Computed values

BCT-zinc(II) oxide, (100) facet, 11.1 Å thick / WC / ionization energy 5.74 eV; vs expt.: ZnO (P63mc): ionisation energy = 7.82 eV (photoemission threshold)
WSSe (P-3m1), isolated sheet, N = 2 layers / HSE06@PBE / ionization energy 4.68 eV
chalcopyrite CdGeAs2 (I-42d), (110) surface, 8.4 Å film / DFT-PBEsol / ionization energy 4.99 eV
SnGeO4 (Cmmm), (100) surface, 12.9 Å film / HSE06@PBE / ionization energy 9.33 eV
Ga₆Te₃SeS₂, isolated sheet / DFT-PBEsol (remark: doubtful) / ionization energy 5.37 eV
Ge2BiSbTe5 (Cm), (010) surface, 9.3 Å film / hybrid DFT (HSE06) (remark: doubtful: the k-mesh, or the interpolation on it, may be too coarse) / ionization energy 5.02 eV
gallium(II) selenide, isolated sheet / HSE06@PBE / ionization energy 6.29 eV
B2AlAsSb2 (P3m1), (11-20) surface, 3.8 Å film / DFT-PBEsol / ionization energy 5.14 eV
Sr₂KAsI₂ (P-6m2), (11-20) facet, 4.5 Å thick / HSE06@PBE / ionization energy 3.92 eV
InAlO3 (R3m), (11-20) surface, 8.2 Å film / DFT-PBE / ionization energy 6.43 eV
ZrSiO4, (110) film, about 9 Å thick, with Se for the outermost O / DFT (r2SCAN) / ionization energy 5.63 eV
GeCrTe₃, aluminum atom occupying a chromium lattice site in a sheet, 16.7% Al substitution / HSEsol / ionization energy 5.36 eV
1T-hafnium diselenide (P-3m1), isolated sheet, N = 3 layers / PBE+D3(BJ) / ionization energy 5.43 eV
silicon dioxide (Cc), (010) facet, 13.2 Å thick / HSE06@PBE / ionization energy 7.90 eV; vs expt.: SiO2 (amorphous): ionisation energy = 9.4 eV
ZnSnO3 (C2/m), (100) surface, 19.0 Å film / DFT-PBE / ionization energy 6.09 eV
HfSnO4 (P21/m), (010) surface, 5.2 Å film / DFT-PBE / ionization energy 5.97 eV
scheelite-type sodium perrhenate, (001) facet, 8.7 Å thick / optB88-vdW / ionization energy 8.38 eV
Zn₂PI (R3m), (11-20) facet, 4.0 Å thick / DFT-PBE / ionization energy 5.85 eV
ordered Hf₀.₇₅Ti₀.₂₅S₀.₂₅Se₁.₇₅ (Cm), isolated sheet, N = 2 layers / PBE+D3(BJ) / ionization energy 5.53 eV
rutile SnO2 (P42/mnm), (100) surface, 9.7 Å film / hybrid DFT (HSE06) / ionization energy 9.21 eV; vs expt.: SnO2 (rutile, P42/mnm): ionisation energy = 8.5 eV
Al₂Sc₂YN₅ (C2/m), (100) facet, 18.4 Å thick / DFT-PBE / ionization energy 5.22 eV
SnBiSbTe4, neutral Bi-on-Sb antisite in a sheet, 28-atom cell / HSEsol (remark: doubtful) / ionization energy 5.42 eV
alpha-quartz beryllium fluoride (P3₁21), (0001) facet, 8.7 Å thick / HSE06@PBE / ionization energy 11.55 eV
beta-NaFeO2-type magnesium silicon nitride, (010) facet, 12.9 Å thick / DFT (LDA) / ionization energy 5.89 eV
ordered Ga₀.₄Al₀.₆As₀.₂Sb₀.₈ (R3m), (11-20) facet, 8.6 Å thick / PBEsol+D3 / ionization energy 4.73 eV
WRuO4 (P-421m), (100) surface, 9.5 Å film / DFT-PBEsol / ionization energy 5.62 eV
magnesium metagermanate ilmenite, (0001) facet, 13.9 Å thick / DFT (r2SCAN) / ionization energy 5.84 eV
Hg₂MgS₂Se (P3m1), (11-20) facet, 8.5 Å thick / DFT-PBE / ionization energy 5.85 eV
In₅NAs₄ (R3m), (11-20) facet, 6.3 Å thick / DFT-PBE / ionization energy 4.87 eV
boron nitride (P-6m2), isolated sheet, N = 3 layers / PBE0@PBE / ionization energy 6.97 eV
AlInS₃ (P6₃/mmc), (10-10) facet, 6.8 Å thick / DFT-PBEsol / ionization energy 5.74 eV
aluminium oxychloride (Pmmn), isolated sheet, 1 ML / optB86b-vdW / ionization energy 7.94 eV